Calculated properties

According to r2SCAN+rVV10, an ultrathin sheet of orthorhombic germanium selenide (number of layers: 4) has a theoretical smallest direct gap of 1.219 eV. Experiment gives GeSe (Pnma) a smallest direct gap of 1.52 eV (nanostructure, 4 layers, diffuse reflectance).
According to optB88-vdW, an ultrathin sheet of Ag1 Cl1 O4 Pb4 (P4/n, no. 85) (number of layers: 2) has an ionization energy of 5.64 eV.
According to PBEsol, V3 W1 (Fm-3m, no. 225) has a DOS within ~0.4 eV of EF of 1.250 states/eV per atom, an orientationally averaged unscreened plasma frequency of 8.000 eV, a product of resistivity and electron mean free path, averaged over directions of 4.141 10⁻¹⁶ Ω m² and a ΔE_mix vs. Im-3m V and Im-3m W of -44.68 meV per atom.
According to HSE06, the (11-20) facet of Be4 Cd1 S3 Se2 (R3m, no. 160) (3.6 Å thin film) has a theoretical smallest direct gap of 4.252 eV.
According to PBEsol, the (110) facet of Cr1 Ru2 Zr1 (P4/mmm, no. 123) (8.9 Å thin film) has an E_vac − EF of 4.29 eV.
According to PBEsol, the (001) facet of θ-alumina (C2/m, no. 12) (10.9 Å thin film) has a theoretical smallest direct gap of 2.788 eV. Experimentally, bulk Al2O3 (α, R-3c) has a band gap of 8.8 eV (300 K).
At the PET-OMat-S (machine-learned potential) level, Cr substituting for Pt in TaPtSe4 (P-3m1) (1 in 4) (remark: doubtful: it includes the strain energy of another functional's geometry) shows a substitution energy E_sub of -0.01 eV.
According to PBE, the (010) facet of Ge3 Se2 Sn2 Te3 (Cm, no. 8) (4.2 Å thin film) has an E_vac − E_CBM of 3.85 eV.
According to LDA, a neutral H interstitial in GeSi11 (P3m1) (48-atom cell) (remark: doubtful: the moment doesn't fit the electron count, so bands are partly filled on this k-mesh) has a theoretical E_gap (HOMO-LUMO) of 0.000 eV.
According to PBE, Ir (iridium) (Cmcm, no. 63) has a volume of 14.6 Å³/atom. In the lab, Ir (Fm-3m) shows a volume of 14.15 Å³/atom (diffraction).
According to HSE06, an ultrathin sheet of CdCl2-type cobalt chloride (R-3m, no. 166) (number of layers: 2) has a theoretical band gap of 4.19 eV. In experiments on CoCl2 (R-3m), the band gap is 3.9 eV (film, 1 layer, scanning tunnelling spectroscopy at low temperature).
According to r2SCAN, Ba substituting for Sr in SrNb3O6 (R3m) (1 in 7) has a substitution energy E_sub of 0.15 eV.